HSE06@PBE predicts that rhombohedral GaAlO3 in R3m (+1% equibiaxial strain in (0001)) has a calculated Eg^dir of 3.622 eV. As measured, GaAlO3 (alloy, R-3c) has a band gap of 6.45 eV (film, XPS energy-loss onset). DFT-PBEsol gives hexagonal TaC2 in P6/mmm a crystal density of 12.71 g cm⁻³, a mean nearest-neighbour (NN) spacing of 2.024 Å, an a-axis lattice constant of 3.190 Å, a lattice parameter c of 3.037 Å and a mean C-site bond distance (CN = 3) of 1.842 Å.